First-principles data

Within PBEsol, the (100) face of Nb-Mo compound Nb$_{7}$Mo (space group I4/mmm, no. 139) (6.9 Å film) is found to have a work function of 4.68 eV. Within r2SCAN, the Ba-Pt compound BaPt$_{2}$ (space group Fd-3m, no. 227) is found to have a lattice constant a of 7.989 Å. Experiment gives it a = 7.92 Å (powder). molybdenum phosphide (MoP) (space group P3m1, no. 156) was studied in optPBE-vdW, where its density of states within about 0.4 eV of the Fermi level equals 0.433 states/eV per atom. Within HSE06, Cl substituting for Se (next to 4 Cr) in MgCr5Se8 (space group I-4m2) (1 in 16) is found to have a net spin moment of the cell of 33 μB and a largest spin moment on one atom of 4.011 μB. Within HSE06, hafnium niobium vanadium nitride (HfNb$_{2}$VN$_{4}$) (space group P3m1, no. 156) (remark: doubtful: it includes the strain energy of another functional's geometry) is found to have a formation energy of -1.27 eV per atom. Within LDA, $\mathrm{As_{S}}$ (site 3 of 4) in tungsten molybdenum vanadium sulfide (W$_{2}$MoVS$_{8}$) (space group Imm2, no. 44) (1 in 16) (remark: doubtful: it includes the strain energy of another functional's geometry) is found to have a substitution energy of 2.25 eV. CuMn$_{2}$GeO$_{6}$ (space group R3, no. 146) was studied in PBEsol, where its formation energy equals -1.47 eV per atom. Within r²SCAN+rVV10, a (11-20)-oriented ZrNbCGe surface (space group P-3m1, no. 164) (4.9 Å film) (remark: doubtful: it includes the strain energy of another functional's geometry) is found to have a surface energy of 2.43 J/m². the La-In-Ga compound La$_{2}$InGa (space group P4/mmm, no. 123) was studied in r²SCAN+SOC, where its density of states within about 0.4 eV of the Fermi level equals 0.589 states/eV per atom. Within r2SCAN, $\mathrm{Bi_{Si}}$ (site 1 of 2) in SiO$_{2}$ (space group Ibam, no. 72) (1 in 12) is found to have a net spin moment of the cell of 1 μB and a largest spin moment on one atom of 0.258 μB. Within HSE06, the (101) face of lanthanum yttrium tin oxide (La$_{2}$Y$_{4}$Sn$_{3}$O$_{2}$) (space group I4/mmm, no. 139) (9.1 Å film) (remark: doubtful: it includes the strain energy of another functional's geometry) is found to have a surface energy of 0.98 J/m². Within HSE12s, a film, in (110) orientation, of barium zinc germanide (Ba$_{3}$Zn$_{2}$Ge$_{4}$) (about 8 Å thick (on the ordered crystal's own axes)) is found to have a calculated band gap of 0.00 eV. Na substituting for Rb (next to 4 Au and 2 Br) in Rb3AuBr2 (space group I4/mmm) (1 in 15) was studied in HSE06 (remark: doubtful: it includes the strain energy of another functional's geometry), where its substitution energy equals 0.53 eV. Within revTPSS, neutral $\mathrm{V_{Te}}$ (site 1 of 2) in cesium chromium telluride (CsCrTe$_{2}$) (space group R3m, no. 160) (28-atom cell) is found to have a net spin moment of the cell of 23 μB and a largest spin moment on one atom of 3.554 μB. Within rVV10, copper telluride (Cu$_{2}$Te) (space group Cmcm, no. 63) is found to have a calculated band gap of 0.00 eV. Experiment gives Cu2Te (phase not stated) an optical gap of 1.08 eV. Within PET-OMat-S (machine-learned potential), the Mg-Sc-Zn compound MgSc$_{3}$Zn (space group Cmcm, no. 63) is found to have a bulk modulus of 55 GPa. the Hf-Ni compound Hf$_{2}$Ni$_{3}$ (space group Cmce, no. 64) was studied in N12, where its formation energy equals -0.42 eV per atom. Within LDA, $\mathrm{C_{N}}$ (site 8 of 8) in gallium aluminum nitride (Ga$_{3}$AlN$_{4}$) (space group P3m1, no. 156) (12.5% C) (remark: doubtful) is found to have a net spin moment of the cell of 0.173 μB and a largest spin moment on one atom of 0.052 μB. Zr2CoNiBi2 (space group P-4m2) was studied in PBEsol, where its bulk modulus equals 127 GPa. $\mathrm{O_{N}}$ (site 2 of 5) in GaAl$_{5}$N$_{5}$P (space group Cm, no. 8) (1 in 15) was studied in r²SCAN+D4, where its calculated widest gap near the Fermi level equals 0.437 eV and its calculated gap between filled and empty levels equals 0.000 eV. BaTiO3 (space group Amm2) was studied in HSE06, where its calculated widest gap near the Fermi level equals 3.881 eV and its calculated gap between filled and empty levels equals 3.881 eV. Experiment gives BaTiO3 (tetragonal, P4mm) a band gap of 3.2 eV (approximate). nickel gallium germanide (Ni$_{2}$GaGe$_{2}$) (space group Pmmn, no. 59) was studied in PBEsol (remark: without LO-TO splitting), where its highest zone-center phonon frequency equals 250 cm⁻¹. The (100) surface of SrAgCu (space group I-4m2) (6.4 Å film) was studied in r2SCAN, where its surface energy equals 0.82 J/m². Ti4WC4N (space group R-3m) was studied in MGGAC, where its density of states within about 0.4 eV of the Fermi level equals 0.296 states/eV per atom. $\mathrm{Ca_{Na}}$ in sodium mercury selenide (Na$_{2}$HgSe$_{2}$) (space group I4/mmm, no. 139) (1 in 10) was studied in r2SCAN, where its calculated widest gap near the Fermi level equals 0.818 eV and its calculated gap between filled and empty levels equals 0.000 eV. Within r²SCAN+D3(BJ), AgCNS (space group Pnnm, no. 58) is found to have a calculated widest gap near the Fermi level of 2.595 eV and a calculated gap between filled and empty levels of 2.595 eV. In experiments on AgCNS (C2/c), the band gap is 3.4 eV (powder, nanostructure, diffuse reflectance). the V-Cr compound VCr$_{5}$ (space group Cmmm, no. 65) was studied in PBEsol, where its density of states within about 0.2 eV of the Fermi level equals 0.561 states/eV per atom. A two-dimensional (2D) nanosheet of copper(II) tetracyanoborate was studied in HSE06, where its electron affinity equals 6.07 eV. Within r²SCAN+D4, the (10-10) surface of MgIn2P2 (space group P63/mmc) (10.2 Å film) is found to have a density of states within about 0.2 eV of the Fermi level of 0.577 states/eV per atom. The (110) surface of TaMnFeSn (space group F-43m) (12.9 Å film) was studied in MS1, where its work function equals 4.44 eV. Within HSE06, the (11-20) face of barium arsenide (Ba$_{3}$As) (space group R-3m, no. 166) (4.6 Å film) is found to have a calculated band gap of 0.00 eV. $\mathrm{Pb_{In}}$ (site 2 of 3) in indium gallium aluminum arsenide (In$_{3}$GaAl$_{2}$As$_{6}$) (space group Cm, no. 8) (1 in 9) was studied in HSE06 (remark: doubtful: it includes the strain energy of another functional's geometry), where its substitution energy equals 1.67 eV.